TmFeO3 [Pnma] was studied in BLYP (remark: of the electrons alone, at long wavelengths), where its real part of the refractive index equals 3.52 and its birefringence equals 0.235.
Experiment gives Mg2Si (Fm-3m) a refractive index of 3.65. β-magnesium silicide was studied in r2SCANh (remark: of the electrons alone, at long wavelengths), where its real part of the refractive index equals 3.48 and its birefringence equals 0.000.
As measured, LiF (Fm-3m) has a refractive index of 1.39 (at 580 nm). Within HSE06+D3, LiF [Fm-3m] (remark: of the electrons alone, at long wavelengths) is found to have a real part of the refractive index of 1.41 and a birefringence of 0.000.
Within r2SCAN0, Sr$_{2}$InNbO$_{6}$ [P2$_{1}$/c, No. 14] (remark: of the electrons alone, at long wavelengths) is found to have a real part of the refractive index of 1.98 and a birefringence of 0.00615.
In experiments on AgBr (Fm-3m), the refractive index is 2.2 (mid-IR optics). rock salt silver bromide was studied in B3LYP (remark: of the electrons alone, at long wavelengths), where its real part of the refractive index equals 2.15 and its birefringence equals 0.000.
When Na2SO4 (Fddd) is measured, the refractive index is 1.484 (orthorhombic) and the size of the birefringence is 0.013 (thenardite). thenardite (sodium sulfate) (geometry optimized with r2SCAN) was studied in PBEsol (remark: on the structure from r²SCAN, of the electrons alone, at long wavelengths), where its real part of the refractive index equals 1.51 and its birefringence equals 0.0157.
When MgS (Fm-3m) is measured, the refractive index is 2.271 (at 589 nm, 298 K). Within r2SCAN+D3, rock salt magnesium sulfide (remark: of the electrons alone, at long wavelengths) is found to have a real part of the refractive index of 2.22 and a birefringence of 0.000.
Measurements on AgInTe2 (I-42d) find a refractive index of 3.4 (chalcopyrite). chalcopyrite silver indium telluride (r2SCAN+rVV10 optimized structure) was studied in r2SCAN with spin-orbit coupling (remark: by independent particles and with the shift to HSE06's gap, at long wavelengths), where its real part of the refractive index equals 3.04 and its birefringence equals 0.00508.
Experiment gives CaFeSi2O6 (C2/c) a refractive index of 1.73 (hedenbergite, at 589 nm, single value) and a size of the birefringence of 0.025 (hedenbergite, single crystal, at 589 nm, natural mineral, gamma minus alpha). Within HSEsol, CaFeSi2O6 [C2/c] (remark: of the electrons alone, at long wavelengths) is found to have a real part of the refractive index of 1.75 and a birefringence of 0.0289.
Measurements on SnO2 (P42/mnm) find a refractive index of 2.006 (rutile) and a size of the birefringence of 0.097 (cassiterite (rutile), at 589 nm). rutile tin dioxide (geometry optimized with r2SCAN) was studied in r2SCAN with independent particles and G0W0's gap, at long wavelengths, where its real part of the refractive index equals 1.91 and its birefringence equals 0.0772.
Experiment gives MnWO4 (P2/c) a refractive index of 2.22 (huebnerite, at 589 nm) and a size of the birefringence of 0.13 (hübnerite, single crystal, at 589 nm). manganese(II) tungstate [P2/c, #13] was studied in LDA (remark: of the electrons alone, at long wavelengths), where its real part of the refractive index equals 3.78 and its birefringence equals 0.651.
In experiments on CaMoO4 (I41/a), the refractive index is 1.974 (powellite, tetragonal, at 589 nm) and the size of the birefringence is 0.011 (powellite, at 589 nm). scheelite-type calcium molybdate was studied in r2SCAN+D3 (remark: of the electrons alone, at long wavelengths), where its real part of the refractive index equals 1.95 and its birefringence equals 0.00319.
In the lab, NaF (Fm-3m) shows a refractive index of 1.32 (visible spectrum). Within LDA, rock salt sodium fluoride [Fm$\bar{3}$m, No. 225] (remark: of the electrons alone, at long wavelengths) is found to have a real part of the refractive index of 1.39 and a birefringence of 0.000.
When ZnGeP2 (I-42d) is measured, the refractive index is 3.1 (chalcopyrite, mid-infrared) and the size of the birefringence is 0.039 (single crystal, positive (ne > no)). chalcopyrite zinc germanium phosphide was studied in r2SCAN+D3 (remark: of the electrons alone, at long wavelengths), where its real part of the refractive index equals 3.24 and its birefringence equals 0.0371.
In experiments on AlN (P63mc), the refractive index is 2.1 (wurtzite, at 555 nm, 300 K). AlN (aluminum nitride) was studied in r2SCANh (remark: of the electrons alone, at long wavelengths), where its real part of the refractive index equals 2.02 and its birefringence equals 0.0443.
Measurements on ZnO (P63mc) find a refractive index of 2.01 (approximate) and a size of the birefringence of 0.016 (zincite, at 589 nm, uniaxial positive). Within PBE0, ZnO (zinc oxide) (remark: of the electrons alone, at long wavelengths) is found to have a real part of the refractive index of 1.93 and a birefringence of 0.0151.
In the lab, Ba0.6Sr0.4TiO3 (alloy, Pm-3m) shows a refractive index of 2.25 (film, at 800 nm, Mn-doped). Ba3Sr2Ti5O15 [C2/m] was studied in PBEsol (remark: of the electrons alone, at long wavelengths), where its real part of the refractive index equals 2.56 and its birefringence equals 0.00326.
As measured, BaSnO3 (Pm-3m) has a refractive index of 2.07. cubic BaSnO3 [Pm-3m] was studied in revPBE+D3 (remark: of the electrons alone, at long wavelengths), where its real part of the refractive index equals 2.23 and its birefringence equals 0.000.
In experiments on BaO (Fm-3m), the refractive index is 1.9 (at 589 nm). rock salt barium oxide [Fm$\bar{3}$m, No. 225] was studied in RPBE (remark: of the electrons alone, at long wavelengths), where its real part of the refractive index equals 2.03 and its birefringence equals 0.000.
In experiments on RbF (Fm-3m), the refractive index is 1.397 (at 589 nm). rock salt rubidium fluoride was studied in revPBE (remark: of the electrons alone, at long wavelengths), where its real part of the refractive index equals 1.41 and its birefringence equals 0.000.
Within LDA, Ag$_{6}$Mo$_{10}$O$_{33}$ [P$\bar{1}$, No. 2] (remark: it relaxed far from the starting structure; of the electrons alone, at long wavelengths) is found to have a real part of the refractive index of 2.50 and a birefringence of 0.448.
BiNbO$_{4}$ (bismuth niobate) [Pnna, No. 52] was studied in RPBE (remark: of the electrons alone, at long wavelengths), where its real part of the refractive index equals 2.36 and its birefringence equals 0.0939.
Within PBEsol, alpha-NbO2 [I41/a] (on the r2SCAN structure) (remark: on the structure from r²SCAN, of the electrons alone, at long wavelengths) is found to have a real part of the refractive index of 3.69 and a birefringence of 0.336.
Within r²SCAN, defect stannite HgIn$_{2}$Te$_{4}$ (r2SCAN+rVV10 optimized structure) (remark: of the electrons alone, at long wavelengths) is found to have a real part of the refractive index of 3.14 and a birefringence of 0.0288.
Experimentally, SrS (Fm-3m) has a refractive index of 2.107 (at 589 nm, tabulated sodium D-line value). B1 strontium sulfide (r2SCAN+rVV10 optimized structure) was studied in HSE06 (remark: on the structure from r²SCAN+rVV10, of the electrons alone, at long wavelengths), where its real part of the refractive index equals 2.05 and its birefringence equals 0.000.
In experiments on CuSO4 (Pnma), the refractive index is 1.733 (at 589 nm, 298 K). Within PBE0, CuSO$_{4}$ (copper sulfate) [Pnma, No. 62] (remark: of the electrons alone, at long wavelengths) is found to have a real part of the refractive index of 1.71 and a birefringence of 0.0225.
Experiment gives Bi4Ge3O12 (I-43d) a refractive index of 2.15 (mean index). Within PBE0, Bi4Ge3O12 [I-43d] (remark: of the electrons alone, at long wavelengths) is found to have a real part of the refractive index of 1.96 and a birefringence of 0.000.
Within revPBE+D3, BiTeI (bismuth telluroiodide) [P3m1, No. 156] (remark: of the electrons alone, at long wavelengths) is found to have a real part of the refractive index of 3.67 and a birefringence of 0.577.
BaSm$_{2}$ZnO$_{5}$ [Pnma, No. 62] was studied in r²SCAN (remark: of the electrons alone, at long wavelengths), where its real part of the refractive index equals 2.08 and its birefringence equals 0.0282.
SrGa$_{2}$S$_{4}$ (strontium thiogallate) [Fddd, No. 70] was studied in LDA (remark: of the electrons alone, at long wavelengths), where its real part of the refractive index equals 2.39 and its birefringence equals 0.257.
CaTe$_{2}$O$_{5}$ [P2$_{1}$/c, No. 14] was studied in PBE+D3 (remark: of the electrons alone, at long wavelengths), where its real part of the refractive index equals 1.98 and its birefringence equals 0.187.
Within r²SCAN, Ba$_{2}$ZnWO$_{6}$ (barium zinc tungstate) [Fm$\bar{3}$m, No. 225] (remark: of the electrons alone, at long wavelengths) is found to have a real part of the refractive index of 2.14 and a birefringence of 0.000.